Calculated properties

## Zr5Te in #65, 8 GPa
MACE-MPA-0 (machine-learned potential) results
remark: without LO-TO splitting
highest phonon wavenumber at q = 0 (without LO–TO splitting): 181 cm-1

## Y2OsAgC in P4/mmm
MACE-MPA-0 (machine-learned potential) results
remark: without LO-TO splitting
highest phonon wavenumber at q = 0 (without LO–TO splitting): 707 cm-1

## rock-salt barium oxide in #225
DFT-PBEsol results
remark: doubtful; without LO-TO splitting
highest phonon wavenumber at q = 0 (without LO–TO splitting): 78 cm-1
lab value: highest zone-centre phonon = 146 cm⁻¹ (infrared TO mode)

## In3Ga2AsBi4 in #160
PET-MAD-S 1.6 (machine-learned potential) results
remark: without LO-TO splitting
highest phonon wavenumber at q = 0 (without LO–TO splitting): 235 cm-1

## Bi3Nb2Ta in #109
DFT-PBEsol results
remark: without LO-TO splitting
highest phonon wavenumber at q = 0 (without LO–TO splitting): 215 cm-1

## MnGe (manganese monogermanide) in #191
DFT-HSE06 results
remark: doubtful; without LO-TO splitting
highest phonon wavenumber at q = 0 (without LO–TO splitting): 303 cm-1

## Zr2HfSiC4 in #156, +1.5% (11-20) biaxial strain
DFT-r2SCAN results
remark: without LO-TO splitting
highest phonon wavenumber at q = 0 (without LO–TO splitting): 746 cm-1

## ZnPtLa in #194
DFT-HSE06 results
remark: without LO-TO splitting
highest phonon wavenumber at q = 0 (without LO–TO splitting): 189 cm-1

## In2CdSiN4 in #121, 10 GPa
DFT-PBEsol results
remark: without LO-TO splitting
highest phonon wavenumber at q = 0 (without LO–TO splitting): 827 cm-1

## Sb4AlN5 in #160
DFT-PBEsol results
remark: without LO-TO splitting
highest phonon wavenumber at q = 0 (without LO–TO splitting): 713 cm-1

## InCr2B2 in #65, under uniaxial strain of +3% in the [010] direction
DFT-PBEsol results
remark: without LO-TO splitting
highest phonon wavenumber at q = 0 (without LO–TO splitting): 914 cm-1

## Zn2La3Ba in #99
PET-OMat-S (machine-learned potential) results
remark: without LO-TO splitting
highest phonon wavenumber at q = 0 (without LO–TO splitting): 117 cm-1

## Sc2HfInC in P4/mmm, +1% uniaxial strain along [110]
MACE-MPA-0 (machine-learned potential) results
remark: without LO-TO splitting
highest phonon wavenumber at q = 0 (without LO–TO splitting): 374 cm-1

## Y10PN in #10
DFT-r2SCAN results
remark: without LO-TO splitting
highest phonon wavenumber at q = 0 (without LO–TO splitting): 389 cm-1

## L12 Pt3Hf in #221, -2.25% (001) biaxial strain
SevenNet-0 (machine-learned potential) results
remark: without LO-TO splitting
highest phonon wavenumber at q = 0 (without LO–TO splitting): 132 cm-1

## ZrV4W in F-43m
HISS results
remark: without LO-TO splitting
highest phonon wavenumber at q = 0 (without LO–TO splitting): 303 cm-1

## SnCu2Cl6 in #146
rVV10 results
remark: without LO-TO splitting
highest phonon wavenumber at q = 0 (without LO–TO splitting): 271 cm-1

## GeAs2 (germanium diarsenide) in #205
DFT-r2SCAN results
remark: without LO-TO splitting
highest phonon wavenumber at q = 0 (without LO–TO splitting): 258 cm-1

## BaAgP in P-6m2
DFT-r2SCAN results
remark: without LO-TO splitting
highest phonon wavenumber at q = 0 (without LO–TO splitting): 216 cm-1

## LiIBr2 in #194
DFT-r2SCAN results
remark: without LO-TO splitting
highest phonon wavenumber at q = 0 (without LO–TO splitting): 257 cm-1

## ZnCa2NAs in #11
PET-OMat-S (machine-learned potential) results
remark: without LO-TO splitting
highest phonon wavenumber at q = 0 (without LO–TO splitting): 597 cm-1

## In3AgAs2Se2 in #115
DFT (LDA) results
remark: without LO-TO splitting
highest phonon wavenumber at q = 0 (without LO–TO splitting): 226 cm-1

## BaPdCdGa in R3m, on the lattice of BaPdInGa
DFT-r2SCAN results
remark: without LO-TO splitting
highest phonon wavenumber at q = 0 (without LO–TO splitting): 172 cm-1

## Zn4MnZr in #216
MACE-MPA-0 (machine-learned potential) results
remark: without LO-TO splitting
highest phonon wavenumber at q = 0 (without LO–TO splitting): 286 cm-1

## Hg3ZnSe4 in R3m, -1% biaxial strain in the (11-20) plane
DFT-PBEsol results
remark: without LO-TO splitting
highest phonon wavenumber at q = 0 (without LO–TO splitting): 217 cm-1

## Pt2Si in P-62m
DFT-PBEsol results
remark: without LO-TO splitting
highest phonon wavenumber at q = 0 (without LO–TO splitting): 389 cm-1

## SnFeRuZr in #216
DFT (LDA) results
remark: without LO-TO splitting
highest phonon wavenumber at q = 0 (without LO–TO splitting): 228 cm-1

## Ga2In5P3Sb4 in #160
DFT-r2SCAN results
remark: without LO-TO splitting
highest phonon wavenumber at q = 0 (without LO–TO splitting): 318 cm-1

## WMoSi2C4 in P3m1
DFT-HSE06 results
remark: without LO-TO splitting
highest phonon wavenumber at q = 0 (without LO–TO splitting): 840 cm-1

## TlPbRbBr6 in #149, +1.5% (11-20) biaxial strain
DFT-PBEsol results
remark: without LO-TO splitting
highest phonon wavenumber at q = 0 (without LO–TO splitting): 146 cm-1

## Pb3Ti4Y4Ge in #107
PET-OMat-S (machine-learned potential) results
remark: without LO-TO splitting
highest phonon wavenumber at q = 0 (without LO–TO splitting): 218 cm-1

## RuV2TiN2 in #44
DFT-PBEsol results
remark: without LO-TO splitting
highest phonon wavenumber at q = 0 (without LO–TO splitting): 694 cm-1